{"formula": "beta-silver aluminate", "xc": "DFT-HSE06", "V/N [Å³ per atom]": 12.8, "observed": "volume = 12.73 Å³/atom (diffraction)"}
{"formula": "Zr2ON2", "sg": "P-3m1", "case": "(01-11) surface", "xc": "DFT-r2SCAN", "surface energy γ [J/m^2]": 0.98}
{"formula": "RbTl3Cl2F2", "sg": "R-3m", "xc": "DFT-r2SCAN", "electronic contribution to the dielectric constant from r2SCAN": 3.74}
{"formula": "Sc2Ir2O7", "sg": "Fd-3m", "xc": "DFT-r2SCAN", "compression modulus [GPa]": 228}
{"formula": "MgAl6GeN8", "sg": "P21", "xc": "HSEsol", "magnetic moment per atom [μB/atom]": 0.00}
{"formula": "LaNb2O6", "sg": "Pmma", "xc": "r²SCANh", "largest atomic magnetic moment [μ_B]": 0.12, "μ_0M_s [T]": 0.05}
{"formula": "VS (vanadium monosulfide)", "sg": "P1", "xc": "DFT-HSE06", "calculated smallest valence-to-conduction band separation at the same k-point [eV]": 1.04}
{"formula": "ordered Rb3.5Li0.5Hf11Te24", "sg": "P1", "xc": "r²SCAN+rVV10", "magnetic moment per atom [μB/atom]": 0.00}
{"formula": "K14Ni8Sn9O32", "sg": "P1", "xc": "r²SCAN+U", "V/N [Å³ per atom]": 13.5}
{"formula": "Sc8C5", "sg": "C2/m", "case": "(20-1) surface", "xc": "DFT-r2SCAN", "WF [eV]": 3.97}
{"formula": "Ba2(PO4)I", "sg": "I4/mcm", "xc": "DFT-HSE06", "calculated bandgap [eV]": 4.56}
{"formula": "Li2IrO3 (lithium iridate)", "sg": "C2/c", "xc": "DFT-r2SCAN", "formation energy [eV/atom]": -1.56}